Simulation summary

Calculations on ZnGa<sub>5</sub>Se<sub>6</sub> (P-3m1, trigonal) with r2SCAN+D4 yield a calculated bandgap energy of 1.12 eV.
Calculations on Cu<sub>2</sub>SiTe<sub>3</sub> (Cc, monoclinic) with HSE06 yield a calculated bandgap energy of 0.87 eV.
Calculations on BaSr<sub>2</sub>Br<sub>5</sub>Cl (P3m1, trigonal) with r²SCAN yield a calculated bandgap energy of 5.10 eV.
With r²SCAN, we obtain for TiNbSbO<sub>6</sub> (Cc, monoclinic) a calculated bandgap energy of 2.65 eV.
Calculations on BiTaO4 (P2/c) with HSE06 yield a calculated bandgap energy of 3.95 eV. Measurements on BiTaO4 (P-1) find a band gap of 3.06 eV (powder, UV-vis diffuse reflectance).
With HSE06, we obtain for potassium metaborate (R-3m, rhombohedral) a calculated bandgap energy of 6.04 eV.
Calculations on BaLa<sub>2</sub>ZnO<sub>5</sub> (I4/mcm, tetragonal) with DD-r2SCANH with spin-orbit coupling yield a calculated bandgap energy of 5.46 eV. In experiments on it, the optical gap is 4.7 eV (roughly, from a Tauc plot for an indirect gap, at an unstated temperature, by diffuse reflectance, on a powder).
With r2SCAN+rVV10, we obtain for ordered SrPbBr<sub>0.5</sub>Cl<sub>3.5</sub> (Pm, monoclinic) a calculated bandgap energy of 4.03 eV.
With r2SCAN+rVV10, we obtain for BaZn (Pm-3m) a calculated bandgap energy of 0.00 eV.
With HSE06+D3, we obtain for InTeI (Cmc2<sub>1</sub>, orthorhombic) a calculated bandgap energy of 2.19 eV.
With HSE06, we obtain for K2PtO (P4/mmm) a calculated bandgap energy of 2.02 eV.
With r²SCAN, we obtain for W<sub>2</sub>Re<sub>2</sub>Al<sub>11</sub> (P-1, triclinic) a calculated bandgap energy of 0.00 eV.
With HSE06, we obtain for TlSbS2 (P21/c) a calculated bandgap energy of 1.34 eV. Experiment gives TlSbS2 (P-1) a band gap of 1.54 eV (300 K, indirect, electroabsorption).
Calculations on Li<sub>2</sub>BePCl (P4/nmm, tetragonal) with r²SCAN yield a calculated bandgap energy of 1.86 eV.
Calculations on AgScS<sub>2</sub> (R-3m, rhombohedral) with HSE06 yield a calculated bandgap energy of 2.50 eV.
Calculations on ordered MgSn<sub>0.5</sub>Si<sub>0.5</sub>P<sub>2</sub> (I-4, tetragonal) with HSE06 yield a calculated bandgap energy of 2.34 eV.
Calculations on alphaII-vanadyl phosphate with r2SCAN+rVV10 yield a calculated bandgap energy of 1.84 eV.
Calculations on sodium aluminate (I-42d, tetragonal) with evGW0 yield a calculated bandgap energy of 7.95 eV.
With GW (G0W0 from r2SCAN), we obtain for Ba<sub>2</sub>MgTeO<sub>6</sub> (Fm-3m, cubic) a calculated bandgap energy of 4.74 eV.
Calculations on Ca<sub>3</sub>La<sub>2</sub>Ge<sub>3</sub> (P6<sub>3</sub>/mcm, hexagonal) with r²SCAN yield a calculated bandgap energy of 0.00 eV.
Calculations on 1T-PtSe2 (P-3m1) with HSE06+D3 yield a calculated bandgap energy of 0.00 eV. As measured, PtSe2 (1T, P-3m1) has a band gap of 0.62 eV (film, bilayer, scanning tunneling spectroscopy).
Calculations on FeRhAl<sub>2</sub> (I4/mmm, tetragonal) with r²SCAN yield a calculated bandgap energy of 0.00 eV.
Calculations on Bi<sub>2</sub>MgGeTe<sub>5</sub> (P3m1, trigonal) with HSE06 yield a calculated bandgap energy of 1.39 eV.
With HSE06, we obtain for CaTiO3 (R3c) a calculated bandgap energy of 4.39 eV. When CaTiO3 (perovskite, Pnma) is measured, the band gap is 3.5 eV (approximate).
With r²SCAN, we obtain for MgZn<sub>5</sub>O<sub>6</sub> (Cm, monoclinic) a calculated bandgap energy of 1.55 eV.
With DD-r2SCANH with spin-orbit coupling, we obtain for AgAlSeS (P3m1, trigonal) a calculated bandgap energy of 2.25 eV.
Calculations on Na2Sr3 (P63/mmc) with r²SCAN yield a calculated bandgap energy of 0.00 eV.
Calculations on PtIn<sub>6</sub>Ga<sub>2</sub>O<sub>8</sub> (Fm-3m, cubic) with HSE06 yield a calculated bandgap energy of 1.62 eV.
Calculations on CsRh<sub>2</sub>Sb<sub>2</sub> (I4/mmm, tetragonal) with r2SCAN+rVV10 yield a calculated bandgap energy of 0.00 eV.
With HSE06, we obtain for AgAuS (Pbcm, orthorhombic) a calculated bandgap energy of 1.30 eV.
With HSE06, we obtain for IrBiAs (P2<sub>1</sub>/c, monoclinic) a calculated bandgap energy of 0.38 eV.
Calculations on Li<sub>2</sub>HfN<sub>2</sub> (P-3m1, trigonal) with HSE06 yield a calculated bandgap energy of 2.93 eV.